Simulation summary

Formula	Space group	System	Theory	Calculated E$_g$ [eV]	measured
chalcopyrite cadmium tin arsenide	-	-	HSE	0.21	band gap 0.26 eV (chalcopyrite)
β-InSe	P63/mmc	+1% biaxial strain in the (0001) plane	GW (G0W0@PBE)	0.86	InSe (P63/mmc): band gap 1.34 eV (as the energy of the lowest free exciton, at 17 K, by optical absorption, on a single crystal)
Sn4SSe3	C2/m	-0.8% uniaxial strain along [001]	HSE12s	0.00	unstrained Sn4SSe3 (alloy, Pnma): band gap 0.99 eV (77 K)
tetragonal B$_7$N$_4$P$_3$	I$\bar{4}$m2	uniaxial strain ε = +3% along [100]	BLYP	0.89	-
La2PtNi3	R-3m	-	GGA-PBEsol	0.00	-
hexagonal Sr$_2$NiCuAs$_2$	P$\bar{6}$m2	-	HSE	0.00	-
monoclinic BeAs$_2$	C2/c	(001)-plane biaxial strain: +1.6%	HSE	1.02	-
trigonal In$_7$GaP$_5$As$_3$	P3m1	-	SOGGA	0.15	-
HfWTi2Si4	Pmm2	at 6 GPa	r²SCAN	0.00	-
1T-niobium disulphide	-	uniaxial strain ε = -0.5% along [0001]	rev-vdW-DF2	0.00	unstrained NbS2 (phase not stated): band gap 0 eV (a metal, no gap)
XeF2	I4/mmm	+1.5% uniaxial strain along [001], other dimensions held	DD-PBE0	7.32	-
ZnHg3P8	C2/m	-0.75% biaxial strain in the (100) plane	HSE06+D3(BJ)	0.00	-
monoclinic Zr$_3$CoSi$_3$	C2/m	-	vdW-DF2	0.00	-
tetragonal CsInSe	P4/nmm	-	SCAN	0.88	-
tetragonal TiPbSe	P4/nmm	-	WC	0.00	-
monoclinic Hg$_4$Se$_3$S	Pm	-	HSE06+D3(BJ)	1.85	-